B-Nb2O5 (space group C2/c) | r2SCANh | theoretical band-gap energy: 3.92 eV [experimental value: Nb2O5 (phase not stated): band gap 3.4 eV (approximate)]
TiGa2O5 (space group Cmcm) | DD-r2SCANH with spin-orbit coupling | theoretical band-gap energy: 5.53 eV
CuMg2AlSe4 (space group I-4) | DFT-HSE06 | theoretical band-gap energy: 2.76 eV
LuInO3 (space group P63cm) | DFT-HSE06 | theoretical band-gap energy: 3.37 eV
RhLiGeO4 (space group Imma) | DD-r2SCANH with spin-orbit coupling | theoretical band-gap energy: 4.52 eV
Al2PbS4 (space group I422) | DD-RSH-CAM with spin-orbit coupling | theoretical band-gap energy: 2.66 eV
MgLiAs (space group F-43m) | DFT-HSE06 | theoretical band-gap energy: 1.94 eV
HoOF (space group R-3m) | DFT-r2SCAN (remark: 4f levels left out) | theoretical band-gap energy: 5.64 eV
Ge8Se7S (space group P-1) | DFT-HSE06 | theoretical band-gap energy: 1.41 eV
MgZn3Te4 (space group I-42m) | DD-RSH-CAM with spin-orbit coupling | theoretical band-gap energy: 2.67 eV [experimental value: MgZn3Te4 (alloy, F-43m): band gap 2.4 eV (UV-vis-NIR transmittance)]
Li2TiGeO5 (space group P4/nmm) | DFT-HSE06 | theoretical band-gap energy: 5.55 eV
InMg2PN4 (space group Pc) | HSE06+D3 | theoretical band-gap energy: 3.79 eV
Cu2In2Te3S (space group C2) | DFT-HSE06 | theoretical band-gap energy: 0.99 eV
Ga3AgAs2Se2 (space group P-4m2) | DFT-HSE06 | theoretical band-gap energy: 1.00 eV
ordered In0.75Ga1.25O3 (space group Ia-3d) | DFT-HSE06 | theoretical band-gap energy: 3.39 eV
TaMnO4 (space group P2/c) | DFT-HSE06 | theoretical band-gap energy: 2.93 eV
Cu2AgSbTe4 (space group I-4) | DFT-HSE06 | theoretical band-gap energy: 0.00 eV
Bi2Y2O (space group C2/m) | r2SCAN+rVV10 | theoretical band-gap energy: 0.00 eV
BiPbGa (space group I4mm) | r2SCAN+rVV10 | theoretical band-gap energy: 0.00 eV
PtK2Se2 (space group Immm) | DFT-HSE06 | theoretical band-gap energy: 2.00 eV
La2BaO2 (space group I4/mmm), NM calculation | DFT-r2SCAN | theoretical band-gap energy: 0.00 eV
warwickite MgScO4B | an optimally tuned hybrid | theoretical band-gap energy: 7.64 eV
SnHf3O8 (space group P-1) | DFT-HSE06 | theoretical band-gap energy: 5.05 eV
CaAl2P2 (space group P63/mmc) | DD-r2SCANH | theoretical band-gap energy: 1.00 eV